Calculated properties

Calculations on Cu<sub>2</sub>S<sub>3</sub>SeSnZn in Cc (under biaxial strain of +1% in the (001) plane) with PET-MAD-S 1.6 (machine-learned potential) yield a mean atomic volume of 21.0 Å³/atom.
Calculations on NiPdSb<sub>4</sub> in P4/mmm with SevenNet-l3i5 (machine-learned potential) yield a mean atomic volume of 23.3 Å³/atom.
Calculations on S<sub>3</sub>Zr in P2<sub>1</sub>/m (sheared by +6.75% between the [001] and [010] axes) with r²SCAN+D3(BJ) yield a m<sub>e</sub>* of 0.75 mₑ.
With PET-OMat-S (machine-learned potential), we obtain for CoNi<sub>2</sub>Sn in P4/mmm a VRH shear modulus G of 75.02 GPa, a Young's modulus (Voigt–Reuss–Hill average) of 194.5 GPa, an elastic constant C<sub>11</sub> of 224.3 GPa, an elastic constant C<sub>12</sub> of 135.0 GPa, an elastic constant C<sub>13</sub> of 118.7 GPa and an elastic constant C<sub>33</sub> of 237.8 GPa.
Calculations on Mg2Zr2Mn in I4/mmm (-2% uniaxial strain along [110]) with CHGNet 0.3.0 (machine-learned potential) yield a mean atomic volume of 20.5 Å³/atom.
With DFT-PBEsol, we obtain for AgFeO2 in P63/mmc (spins up-down-up-down) an average nearest-neighbor distance of 1.967 Å.
Calculations on Hf<sub>3</sub>Pd<sub>5</sub> in P4/mmm with DFT-r2SCAN yield an elastic constant C<sub>33</sub> of 275.1 GPa, an elastic constant C<sub>44</sub> of 56.32 GPa, a Poisson's ratio (Voigt–Reuss–Hill average) of 0.350, a polycrystalline P-wave velocity of 4.402 km/s, a transverse acoustic velocity v<sub>T</sub> in polycrystalline form of 2.112 km/s and a Debye temperature from elastic wave velocities of 274.4 K.
With r²SCAN+D3(BJ), we obtain for C<sub>2</sub>CuK<sub>2</sub>O<sub>6</sub> in Fdd2 (at 6 GPa) (remark: doubtful: the result may have an error that comes from the set-up or the analysis) a hole effective mass (harmonic mean over directions) of 4.491 mₑ.
With DFT-r2SCAN, we obtain for CaLi<sub>4</sub>Sb<sub>2</sub> in R-3m an E<sub>f</sub> of -0.90 eV atom⁻¹.
Calculations on AgAuN<sub>2</sub>O<sub>6</sub> in P2 (at 4 GPa) with DFT-PBEsol yield a m<sub>e</sub>* of 1.59 mₑ.
With MS1, we obtain for KSbSe<sub>2</sub> in P4/mbm a mean atomic volume of 30.2 Å³/atom. Experiment gives KSbSe2 (P-1) a volume of 30.48 Å³/atom (diffraction).
Calculations on Au<sub>3</sub>Ba<sub>2</sub>In<sub>9</sub>Sr in Fmm2 with DFT-PBEsol yield a mean atomic volume of 26.6 Å³/atom.